Pt3SeS3Te2 (P3m1), +2.4% equibiaxial strain in (0001), other strain components zero | r2SCAN+D3(BJ) | min. optical phonon freq. at Γ (imag. as negative): 28.11 cm-1
ReSn2S2Se4 (P3m1) | MS-B86bl | near-Fermi-level density of states (DOS, window half-width ≈ 0.2 eV): 0.353 states/eV per atom
Ta2Si (I4/mcm), +1.5% biaxial strain in the (001) plane | PBEsol+SOC | calculated band gap: 0.00 eV [lab value: unstrained Ta2Si (I4/mcm): band gap = 0 eV (metallic, no gap)]
titanium nitride (TiN) (Cm) | PBEsol | mean atomic volume: 10.3 Å³ per atom [lab value: TiN (Fm-3m): volume = 9.49 Å³/atom (diffraction)]
Ti5WAu2 (P-4m2) | LDA | mean atomic volume: 15.5 Å³ per atom
TaV3In2C2 (P3m1) | MS0 | ΔEf: -0.36 eV per atom
CsRb2BiF6 (R3) | r²SCAN | static dielectric constant: 6.3
MgAu2F8 (C2/m) | LDA | effective mass of electrons: 1.17 mₑ
CaPb2BrCl5 (Cm) | rVV10 | bulk modulus B0: 24 GPa
Zr3GeO8 (I-42m) | r2SCAN+D3(BJ)-ATM | calculated Eg (direct): 4.775 eV
FrAu2CuSe2 (C2/m), ε_[010] = -1%, uniaxial | r²SCAN | mean atomic volume: 32.3 Å³ per atom
ilmenite CdSnO3 (R-3), -0.75% uniaxial strain along [11-20] | PBEsol | min. optical phonon freq. at Γ (imag. as negative): 102.9 cm-1
Rb2ZrClI2Br3 (Fmm2) | LDA | ΔEf: -1.83 eV per atom
ScAuZnAl (F-43m) | PBEsol | min. optical phonon freq. at Γ (imag. as negative): 107.4 cm-1
PtNiSe4 (P2/m) | OFR2 (remark: doubtful: it includes the strain energy of another functional's geometry) | ΔEf: -0.38 eV per atom
dicalcium stannide (Ca2Sn) (Fm-3m), lattice fixed to that of Ca2Ge | M08-SO | calculated Eg (direct): 2.870 eV [lab value: unstrained Ca2Sn (Pnma): band gap = 0.9 eV (298 K, from conductivity slope or optical absorption edge, not stated which)]
PdCuAsS (P4/nmm) | PBEsol | shear modulus (VRH average): 11.38 GPa | aggregate Young's modulus Y (VRH): 32.58 GPa | c11: 99.88 GPa | c12: 74.45 GPa | c13: 65.20 GPa | c33: 105.0 GPa
BaSrCa3Te5 (Cm) | AM05 | calculated band gap: 1.39 eV
Ca2PbSe3 (P-3m1) | PBEsol (remark: without LO-TO splitting) | top zone-centre optical mode: 245 cm-1
SrMg2PtPb (Fmm2) | N12 | mean atomic volume: 24.9 Å³ per atom
Cs2Rb2IBr3 (Cm) | r²SCAN | highest zone-center phonon frequency of the computed cell: 89.74 cm-1 | alloy formation enthalpy from the P-6m2 parent compounds CsRbBr2 and CsRbI2: 6.394 meV/atom
CaTi2Cu3 (P4/mmm) | SevenNet-0 (machine-learned potential) (remark: without LO-TO splitting) | top zone-centre optical mode: 226 cm-1
Ni3N (P6322) | PET-OMat-S (machine-learned potential) (remark: without LO-TO splitting) | top zone-centre optical mode: 596 cm-1
TiVWN3 (P-6) | MS-B86bl | near-Fermi-level density of states (DOS, window half-width ≈ 0.2 eV): 0.081 states/eV per atom